First-principles data

* SnSi₃Ge₄ (#8), 46% unlike-species pairs, Cm ordering: SCAN (remark: doubtful: it includes the strain energy of another functional's geometry) ΔEf 0.09 eV atom⁻¹
* Ba₂SrTi₃O₉ (#38), -1.2% equibiaxial strain in (001): WC theoretical direct band gap 2.261 eV
* copper metasilicate (#31), at 0.5 GPa: PBE+D3(BJ) longest Cu–neighbour distance in the first coordination sphere 1.859 angstrom, relative change in volume ΔV/V0 -1.549 %
* BaCaZrTiO₆ (#216): PBEsol electron effective mass m* 0.58 m_0
* CdZnTe₂ (#115), uniaxially strained by -0.8% along [001]: PBE volume 32.7 A^3/atom
* SnGeTe2 (P4/mmm), +3% biaxial strain in the (001) plane, other dimensions held: r2SCAN theoretical E_gap 0.00 eV
* Li2HfMoO6 (R3): PBE (remark: without LO-TO splitting) highest Γ-point phonon frequency 846 cm⁻¹
* SnCdO₂ (#99), at 4.5 GPa: LDA volume 14.4 A^3/atom
* GeSiCSn (Pmm2), at 1.5 GPa: PBEsol longest C–neighbour distance in the first coordination sphere 1.895 angstrom, relative change in volume ΔV/V0 -1.510 %
* Bi4Se3Te3 (Pm): PBE+D3(BJ) mean distance between the Bi site and its first-shell neighbors 3.067 angstrom
* AlNbP₂I₂ (#10): LDA density of states within about 0.2 eV of the Fermi energy 0.485 states/eV per atom
* CrMoN2 (Pnnm): SevenNet-l3i5 (machine-learned potential) (remark: doubtful: the cells may differ in a second way, such as a distortion that only some of them made, so their differences needn't come from the stated change) volume 9.2 A^3/atom
* CoAuTl₂Al₂ (#166): MACE-MPA-0 (machine-learned potential) G_VRH 23.21 GPa, Young's modulus E in the Hill approximation 59.15 GPa, elastic constant C11 85.97 GPa, elastic constant C12 21.75 GPa, elastic constant C13 28.65 GPa, elastic constant C33 64.79 GPa
* tungsten trioxide (#221), +0.5% equibiaxial strain in (001): PBE volume 14.2 A^3/atom [expt.: unstrained WO3 (P21/c): volume 13.22 Å³/atom (diffraction)]
* WMoIr2Co4 (Amm2), +3.6% shear strain between [001] and [100]: r2SCAN density of states within about 0.2 eV of the Fermi energy 0.476 states/eV per atom, spin polarization near the Fermi level 5.93 %, largest local spin magnetic moment μ_spin 1.201 μ_B
* hexagonal chromium monotelluride: PBEsol (remark: not the ground state) volume 20.6 A^3/atom [expt.: volume 21.31 Å³/atom (diffraction)]
* Hf₃Zr₂N₅ (#71): PBEsol ΔEf -1.98 eV atom⁻¹
* CuMnSb (#119): WC density of states within about 0.4 eV of the Fermi energy 0.378 states/eV per atom, largest local spin magnetic moment μ_spin 3.952 μ_B [expt.: CuMnSb (cubic, F-43m): ordered moment 3.9 μB (for Mn, 4.2 K)]
* W₃MoSe₈ (#25), uniaxially strained by +1.2% along [010]: GFN1-xTB (tight binding) theoretical E_gap 1.29 eV
* W₂MoSi₆ (#21), +1.5% equibiaxial strain in (100): PBEsol longest Mo–neighbour distance in the first coordination sphere 2.714 angstrom, εzz (z normal to the (100) plane) -0.721 %
* Ba₃ZrTi₂O₉ (#25), at 8 GPa: r2SCAN volume 13.0 A^3/atom
* Tl₂CoF₅ (#63): PBE+U volume 19.8 A^3/atom
* ScInN₂ (#156): PBE static relative permittivity 13.4
* CdTe₅ (#53): PBEsol density of states within about 0.4 eV of the Fermi energy 0.512 states/eV per atom